Benchmark for SrRu2P2 (I4/mmm)

### Lattice constant a
| source | value | notes |
|---|---|---|
| PBEsol | 4.019 Å | calculated |
| r²SCAN | 4.03 Å | calculated |
| experiment | 4.033 Å | diffraction |

### Lattice constant c
| source | value | notes |
|---|---|---|
| PBEsol | 10.95 Å | calculated |
| r²SCAN | 11.34 Å | calculated |
| experiment | 11.135 Å | diffraction |